First-principles data

At the r2SCAN level, CsNaSnTe2 in I-4m2 shows a magnetic moment of 0.0 μB/atom.

According to r2SCAN, SrNiP in P63/mmc (without spin polarization) has a shear modulus of 45 GPa and a Young's modulus of 116 GPa.

According to PBE, Rb4CrS4 in P-421c has a largest atomic moment of 1.71 μB, a magnetisation of 0.00 T and a lead of parallel spins over the best other order of -1 meV per magnetic atom.

At the DD-r²SCANH level, BeCN2 in I-42d shows an excess of the least direct gap over the band gap by DD-r2SCANH of 0.05 eV.

At the r2SCAN level, RuTeSe in P2/m shows a density of 8.12 g/cm³, a cohesive energy of 4.08 eV/atom and a states at Fermi level of 0.03 per eV per atom.

According to r2SCAN, Ra2FeGeO6 in P21 has a formation energy of -2.2 eV/atom.

At the r²SCAN+U level, FeReF6 in P-1 shows a calculated least direct gap of 3.04 eV.

At the r2SCAN level, Zr3Pd2CuGa3 in P-62m shows a formation energy of -0.7 eV/atom.

As measured, RbFeF3 (perovskite, Pm-3m) has an ordered moment of 4.3 μB (for Fe, neutron diffraction). As measured, RbFeF3 (phase not stated) has a saturation moment per atom of 0.103 μB (1.46 K, weak spontaneous moment). According to r2SCAN, RbFeF3 in C2/m has a largest atomic moment of 3.45 μB, a magnetisation of 0.31 T and a lead of parallel spins over the best other order of -27 meV per magnetic atom.

At the PBE level, Mg2NiSn in F-43m shows a density of 5.25 g/cm³, a cohesive energy of 2.78 eV/atom and a states at Fermi level of 0.42 per eV per atom.

Measurements on YbOCl (layered trigonal R-3m) find a saturation moment per atom of 0.5333 μB (single crystal, in a saturating field, along c, 1.8 K, vibrating sample magnetometry). According to r2SCAN, YbOCl in P4/nmm has a largest atomic moment of 0.90 μB, a magnetisation of 0.00 T and a lead of parallel spins over the best other order of -1 meV per magnetic atom.

At the r2SCAN level, SiB2P2 in I-4 shows a shear modulus of 138.5 GPa and a Young's modulus of 317 GPa.

At the r²SCAN+rVV10 level, KMo3S3 in P63/m shows a formation energy of -0.9 eV/atom.

According to an independent-particle absorption spectrum (r²SCAN, shifted to HSE06's gap), NaTl2LuF6 in C2/m (gap: HSE06, wavelength: 589, thickness: 500) has a calculated height of the onset of absorption above the band gap of 0.02 eV, a spread of the onset of absorption between polarisations of 0.15 eV, an absorption coefficient at 589 nm of 0.00 per μm, a limiting solar efficiency of a film 500 nm thick of 0.0 %, a refractive index at 589 nm of 1.74 and a birefringence at 589 nm of 0.002.

At the r2SCAN level, CrVS3 in P-31c (remark: the magnetic order is undecided) shows a largest atomic moment of 2.70 μB, a magnetisation of 0.40 T and a lead of parallel spins over the best other order of -11 meV per magnetic atom.

At the r²SCAN+rVV10 level, LiAuS in Fddd shows a Bader charge of S of -0.93 e.

According to PBEsol, Zr3Ti2Sn3C in P63/mcm has a magnetic moment of 0.0 μB/atom.

At the r²SCAN+D4 level, LiBrO4·3H2O in P63mc shows a calculated least direct gap of 4.20 eV.

According to vdW-DF-cx, LuIrOSe2 in P-3m1 has a density of 9.98 g/cm³ and an energy above competing phases of 145 meV/atom.

At the r2SCAN level, K9Pb in P-1 shows a calculated band gap of 0.0 eV.

At the r2SCAN level, Li4NiWO6 in C2 shows a volume of 9 Å³/atom.

At the r²SCAN+U level, FeF4 in P1 shows a density of 3.50 g/cm³ and an energy above competing phases of 71 meV/atom.

According to r²SCAN+D4, NO3 in Fmmm (no spin) has a volume of 15 Å³/atom.

According to r2SCAN, ScCu4Sn in F-43m has a volume of 15 Å³/atom.

At the a learned potential, which relaxed it where DFT didn't level, KOsI6 in R-3 shows a volume, as a learned potential alone relaxes it of 34.81 Å³ per atom, a formation energy, as a learned potential alone relaxes it of -0.297 eV per atom and an energy above rivals, as a learned potential alone relaxes it of 129 meV per atom.

According to r2SCAN, CaAu6Bi2 in P3m1 has a density of 14.13 g/cm³, an energy above competing phases of 27 meV/atom, a cohesive energy of 3.29 eV/atom and a states at Fermi level of 0.29 per eV per atom.

At the HSE06 level, Li47N11Te7 in P1 shows a calculated least direct gap of 3.18 eV and a calculated band gap with spin-orbit coupling of 3.10 eV.

According to r²SCAN+rVV10, CsAlF4 in I41/a has a formation energy of -3.6 eV/atom.

At the r²SCAN+U level, CsFeF3 in C2/m shows a density of 4.88 g/cm³ and an energy above competing phases of -14 meV/atom.

According to PBEsol, ScUO4 in R-3m has a density of 8.34 g/cm³ and a states at Fermi level of 0.50 per eV per atom.

At the r2SCAN level, Rb2MgZnF6 in P4/mmm shows a formation energy of -3.2 eV/atom.

According to PBE, OsTa4VO3 in Amm2 has a formation energy of -1.4 eV/atom.